Compound, Symmetry, System, observed, Method, Remark, Result
H2As2ZrO6, P-3m1, -, -, rVV10, -, lowest zone-center optical phonon frequency (negative if imaginary) -100.0 cm-1
rhombohedral H2 Hf1 Se1, "R3m, no. 160", -, -, optB88-vdW, -, calculated direct band gap 0.891 eV
fergusonite LuNbO4, "C2/c, no. 15", -, -, r2SCAN, -, smallest first-neighbour distance of lutetium 2.268 Å; maximum distance from Lu to its first-shell neighbors 2.375 Å
AgAlGeSe3S, P1, -, -, WC, doubtful, CBM effective mass 0.18 m0
monoclinic Hf1 Mg2 O4, "C2/m, no. 12", -, -, HSE06, -, calculated direct band gap 5.517 eV
orthorhombic Al1 Cr2 Fe1, "Pmmm, no. 47", (001)-plane biaxial strain: +2.4%, -, SCAN+rVV10, doubtful, V/N 12.6 A^3/atom
orthorhombic Cd2SnO4, -, shear strain of +3.6% between the [001] and [010] directions, -, HSE06, -, mean nearest-neighbour (NN) spacing 2.120 Å; smallest first-neighbour distance of tin 2.046 Å; maximum distance from Sn to its first-shell neighbors 2.104 Å
trigonal Al3 Cu2 Rh1, "P-3m1, no. 164", -, -, PET-MAD-S 1.6 (machine-learned potential), -, V/N 13.0 A^3/atom
rhombohedral Br2 C1 Y2, "R-3m, no. 166", -, -, r2SCAN+D3(BJ), without LO-TO splitting, top zone-centre optical mode 516 cm-1
HfMoSn, I4/mmm, -, -, PET-MAD-S 1.6 (machine-learned potential), doubtful: the cell is unstable against strain in DFT, elastic tensor component C44 50.96 GPa; Poisson's ratio (Hill) 0.380
orthorhombic Hg1 La2 Pt2, "Immm, no. 71", same cell size and shape as La2Pt2Zn, -, HSE06, without LO-TO splitting, top zone-centre optical mode 162 cm-1
triclinic Br3 Cl1 H3 I2 Li1 Na2, "P1, no. 1", -, -, PBEsol+D3, doubtful, hole conductivity effective mass (directional harmonic mean) 0.682 m0
rock-salt BaO, -, shear strain of +4.5% between the [001] and [110] directions, unstrained BaO (Fm-3m): highest zone-centre phonon = 146 cm⁻¹ (infrared TO mode), PBEsol, without LO-TO splitting, top zone-centre optical mode 79 cm-1
hexagonal CdS, -, "+2% strain along the [11-20] axis, no transverse cell relaxation", -, PET-OMAD-S (machine-learned potential), -, total energy per atom referenced to zero strain 2.568 meV atom⁻¹; applied uniaxial stress (σ > 0 for tension) 1.643 GPa
tetragonal Se1 Sn1, "I4/m, no. 87", -, -, r2SCAN+rVV10, -, max. Γ phonon freq. (computed cell) 204.4 cm-1
monoclinic Al3 As1 In1 P1 Sb2, "Cm, no. 8", -, -, MACE-MPA-0 (machine-learned potential), -, V/N 26.9 A^3/atom
orthorhombic Au2 Cu1 Ni1 Sn2, "Immm, no. 71", -, -, PBEsol, without LO-TO splitting, top zone-centre optical mode 193 cm-1
GaAlBP3, C2221, on the lattice of GaAlBAs3, -, optB88-vdW, -, calculated electronic band gap 1.41 eV
monoclinic As1 Sb3 Se2 Y6, "C2, no. 5", -, -, PET-OMat-S (machine-learned potential), -, V/N 27.1 A^3/atom
monoclinic Bi6 Ca1 In3 Sr2, "C2/m, no. 12", shear strain of +1.5% between the [001] and [010] directions, -, HSE06, -, density of states within about 0.4 eV of the Fermi energy 0.386 states/eV per atom; total energy per atom referenced to zero strain 0.247 meV atom⁻¹; shear stress τ 0.184 GPa
Sr2CaI6, P-62m, -, -, PBEsol, -, enthalpy of formation -1.84 eV/atom
orthorhombic Ba2 Cu1 Ge6 Ni1, "Amm2, no. 38", at a pressure of 4 GPa, -, PBEsol, -, calculated electronic band gap 0.00 eV
orthorhombic Ba3 Sn8 Sr1, "Pmn2_1, no. 31", -, -, HSE03, -, V/N 36.0 A^3/atom
hexagonal Al1 Ge1 Y1, "P-6m2, no. 187", -, -, r2SCAN+D3(BJ)-ATM, -, "density of states within about 0.2 eV of the Fermi energy 0.163 states/eV per atom; mean magnitude of the group velocity on the Fermi surface 4.253 10⁵ m/s; Drude ħω_p (rms average over x, y and z) 2.255 eV; c-axis Drude plasma frequency 2.247 eV; direction-averaged resistivity scaling figure of merit (ρ_0λ) 51.76 10⁻¹⁶ Ω m²; basal-plane ρλ 52.78 10⁻¹⁶ Ω m²"
tetragonal Pd1 Rh1 Ta2, "P4/mmm, no. 123", -, -, PET-OMat-S (machine-learned potential), -, enthalpy of formation -0.39 eV/atom
trigonal Dy1 Ni2 O6, "P-31m, no. 162", -, -, r2SCAN, -, V/N 10.6 A^3/atom
trigonal Al2 B1, "P-3m1, no. 164", -, -, r2SCAN, -, enthalpy of formation 0.01 eV/atom
tetragonal Ag1 Cu1 Hg1 Pb1 Te4, "I-4, no. 82", -, -, r2SCAN, -, density of states within about 0.2 eV of the Fermi energy 0.237 states/eV per atom
rhombohedral Mo2 Te6 Ti1, "R-3, no. 148", -, -, rVV10, -, density of states within about 0.4 eV of the Fermi energy 0.627 states/eV per atom
zircon-type LuVO4, -, -, -, HSE06, -, max. Γ phonon freq. (computed cell) 945.6 cm-1
triclinic F2 Li1, "P-1, no. 2", -, -, PBEsol, doubtful, lattice parameter c 7.392 Å
cubic Ba2 O6 Te1 Zn1, "Fm-3m, no. 225", -, "Ba2 O6 Te1 Zn1 (12-layer polytype, R-3m): bulk modulus = 108 GPa (powder, synchrotron X-ray diffraction in a diamond anvil cell with neon)", PET-OMAD-S (machine-learned potential), -, B_0 126 GPa